Computed values

hybrid DFT (HSE06) gives La$_{2}$CCl (R$\bar{3}$m, rhombohedral) a volume of 23.6 Å³ per atom. Experiment gives La2CCl (R-3m) a volume of 23.54 Å³/atom (diffraction).
hybrid DFT (HSE06) predicts that TiMo$_{2}$Cr (P4/mmm, tetragonal) has a volume of 14.5 Å³ per atom.
DFT-PBEsol predicts that Ti$_{7}$MnGe$_{4}$ (C2/m, monoclinic) (-0.8% biaxial strain parallel to (001)) has a volume of 14.9 Å³ per atom.
OFR2 predicts that BaPtSn (P-6m2) has a volume of 28.9 Å³ per atom.
DFT-PBEsol gives MnHfSb$_{2}$ (P$\bar{3}$m1, trigonal) a volume of 21.3 Å³ per atom.
PET-OMat-S+D3(BJ) (machine-learned potential) predicts that Na2ThP2 (P-3m1) (+3% uniaxial strain along [0001]) has a volume of 24.1 Å³ per atom.
DFT (LDA) predicts that BaSrZnF$_{6}$ (Imm2, orthorhombic) has a volume of 14.3 Å³ per atom.
optB88-vdW predicts that bromine (P2$_{1}$/c, monoclinic) has a volume of 31.4 Å³ per atom. In experiments on Br (Cmce), the volume is 32.57 Å³/atom (123 K, diffraction).
DFT (r2SCAN) predicts that BiSbV2O8 (P2) (+4.5% biaxial strain in the (100) plane) has a volume of 17.8 Å³ per atom.
DFT-PBEsol gives wurtzite boron phosphide (P6$_{3}$mc, hexagonal) a volume of 11.5 Å³ per atom. In experiments on BP (F-43m), the volume is 11.77 Å³/atom (diffraction).
MACE-MPA-0+D3(BJ) (machine-learned potential) gives tin sesquioxide (C2/m, monoclinic) (-2% biaxial strain parallel to (001)) a volume of 14.6 Å³ per atom.
HSE03 predicts that Sr2Lu2Cu2Se3S3 (Cm) has a volume of 22.7 Å³ per atom.
DFT (LDA) gives RhGa$_{2}$In (I$\bar{4}$m2, tetragonal) a volume of 15.9 Å³ per atom.
PET-OMAD-S+D3(BJ) (machine-learned potential) gives In$_{2}$SSe$_{2}$ (Cc, monoclinic) a volume of 26.1 Å³ per atom.
HSE06+D3(BJ) predicts that Ge$_{3}$Ga$_{3}$Sb$_{3}$SeS$_{2}$ (P31m, trigonal) (-2% [11$\bar{2}$0] uniaxial strain) has a volume of 24.8 Å³ per atom.
DFT (r2SCAN) gives Sn$_{7}$Si (R3m, rhombohedral) (+1.5% biaxial strain parallel to (11$\bar{2}$0)) a volume of 34.0 Å³ per atom.
DFT (LDA) predicts that PtAg3 (Pm-3m) (at 8 GPa) has a volume of 15.0 Å³ per atom.
DFT (LDA) predicts that PbO2 (I41/amd) (-1.5% biaxial strain in the (100) plane) has a volume of 14.8 Å³ per atom. When unstrained PbO2 (P42/mnm) is measured, the volume is 13.88 Å³/atom (diffraction).
DFT (LDA) predicts that fluorosulfonyl azide (Cc, monoclinic) (P = 0.5 GPa) has a volume of 12.6 Å³ per atom.
PET-OMAD-S+D3(BJ) (machine-learned potential) predicts that BeZnCd$_{2}$Se$_{4}$ (P$\bar{4}$2m, tetragonal) has a volume of 22.7 Å³ per atom.
r²SCAN-L predicts that Ta3Nb2CN4 (P-6m2) has a volume of 11.0 Å³ per atom.
DFT (r2SCAN) predicts that monoclinic Li2 Lu1 Se4 Y1 (P2/m) has a volume of 22.7 Å³ per atom.
OFR2 gives TiPt5P (P4/mmm) a volume of 15.1 Å³ per atom.
DFT-PBEsol gives SrZnInAl$_{2}$ (Imm2, orthorhombic) a volume of 22.0 Å³ per atom.